Computed values

Calculations on the (101̄0) surface plane of hexagonal Ti₅Si₃ with DFT-r2SCAN yield a surface energy per unit area of 2.44 J m-2.
Calculations on InZn₂PN₄ (space group #31) with DFT-r2SCAN yield a high-frequency relative permittivity of 5.42, a minimum optical phonon frequency at q = 0 of 113 cm^-1, a highest Γ-point phonon frequency including LO–TO splitting of 962 cm^-1 and a mean infrared-active phonon frequency of 383 cm^-1.
With DFT-r2SCAN, we obtain for InAg₂Sc (space group #225) a transport spin polarization (negative if minority spins dominate) of 0.00 %, a min. plasma freq. over all directions of 4.74 eV, a largest principal value of the plasma frequency tensor of 4.74 eV, a ρλ product of 15.2 10⁻¹⁶ Ω m², a ρλ figure of merit along the optimum axis of 15.2 10⁻¹⁶ Ω m² and a worst-axis ρλ product of 15.2 10⁻¹⁶ Ω m².
With r2SCAN+U, we obtain for Mo₂FeKO₈ (space group #164) a total magnetic moment per atom of 0.00 Bohr magnetons per atom.
Calculations on ScGe₂ (space group #63) with G0W0 from r2SCAN yield a τ_e at 2 eV (G₀W₀) of 12.8 fs, a mean free path for inelastic scattering of 2 eV electrons at the G0W0 level of 6.0 nm, a mean free path for inelastic scattering of 5 eV electrons at the G0W0 level of 0.9 nm, an inelastic lifetime τ of 2 eV holes in the G0W0 approximation of 6.2 fs and a hole λ_inel (2 eV, G₀W₀) of 4.0 nm.
Calculations on RbCd4P3 (space group R-3m) with r2SCAN+rVV10 yield a compression modulus of 47 GPa.
Calculations on Ga₂AgSc₃ (space group #164) with DFT-r2SCAN yield an atomic volume of 19.2 A^3/atom.
With isotropic Eliashberg theory in PBEsol, we obtain for ScTi4N5 (space group C2/m) an isotropic Eliashberg T_c of 4.1 K.
With Boltzmann equation in r2SCAN, we obtain for SrN₆ (space group #70) a fractional contribution of intermode tunnelling to κ_ph at T = 300 K from the phonon Boltzmann equation in r2SCAN of 25.10 %, a r2SCAN Boltzmann-transport lattice thermal conductivity anisotropy (highest/lowest direction) at 300 K of 1.51, a smallest principal value of the lattice thermal conductivity tensor at 300 K calculated with the r²SCAN functional of 1.24 W/(m K), a mean ratio of phonon line width to phonon frequency at 300 K (DFT-BTE, r2SCAN) of 7.72 % and a BTE-calculated mean phonon thermal conductivity κ_ph at 300 K using the r²SCAN functional of 1.57 W/(m K).
With DFT-HSE06, we obtain for SnCa₂O₄ (space group #64) an atomic volume of 13.5 A^3/atom. In experiments on SnCa2O4 (Pbam), the volume is 13.02 Å³/atom (diffraction).
Calculations on the (011̄) surface plane of Sn₈PdNi₇ (space group #2) (spin-restricted) with DFT-r2SCAN yield a surface energy per unit area of 1.13 J m-2.
With r2SCANh, we obtain for TaCu₂AgS₄ (space group #111) a low-frequency dielectric constant of 5.3.
Calculations on Al5C3N (space group P63/mmc) with DFT-HSE06 yield a calculated band gap of 2.31 eV. Experimentally, Al5C3N (alloy, P63/mmc) has a band gap of 2.2 eV.
Calculations on SnHfO₄ (space group #13) with DFT-r2SCAN yield a compression modulus of 198 GPa.
Calculations on Ru₃Si₇ (space group #229) with DFT-r2SCAN yield a width of the spectral range with hyperbolic behavior of 0.00 eV, a metric chroma (C*) of 12, a L* value of 59.7, an a* value of 4, a CIE b* of -11 and a minimum principal-axis plasma energy ħω_p,min of 2.99 eV.
Calculations on AgYO₂ (space group #194) with DFT-HSE06 yield a calculated band gap of 3.85 eV.